First-principles data

Q: What does r2SCAN give for NiHfS2 (Pnma)?
A: The cell volume per atom is 16.8 Å³/atom.

Q: What does r2SCAN give for CuRu2O6 (P42/mnm)?
A: The cell volume per atom is 10.3 Å³/atom.

Task: estimate the PBE+U result for Li2FeO3 (Cc).
Answer: cell volume per atom 8.7 Å³/atom

Q: What does r2SCAN+U give for FeB2O4 (P-1)?
A: The cell volume per atom is 8.1 Å³/atom.

Q: What does PBE give for hexagonal Li8SnAs (No. 191)?
A: The cell volume per atom is 19.6 Å³/atom.

Q: What does r2SCAN+rVV10 give for orthorhombic Cs2LiBi (No. 63)?
A: The cell volume per atom is 44.6 Å³/atom.

Task: estimate the HSE06 result for tetragonal Li2CN2 (No. 139).
Answer: cell volume per atom 11.7 Å³/atom
In experiments on it, the volume is 11.78 Å³/atom (diffraction).

Task: estimate the r2SCAN result for monoclinic TcP2O7 (No. 4).
Answer: cell volume per atom 13.2 Å³/atom

Task: estimate the PBE result for cubic ScAu (No. 221).
Answer: cell volume per atom 19.8 Å³/atom
Experiment gives it a volume of 19.14 Å³/atom (diffraction).

Task: estimate the PBE result for tetragonal Dy2PdPt3In2 (No. 115).
Answer: cell volume per atom 19.7 Å³/atom

Task: estimate the r2SCAN+rVV10 result for monoclinic Cs2NiFeO4 (No. 8).
Answer: cell volume per atom 17.7 Å³/atom

Q: What does PBE give for trigonal Nb3Co2Ni4Ga3 (No. 164)?
A: The cell volume per atom is 13.4 Å³/atom.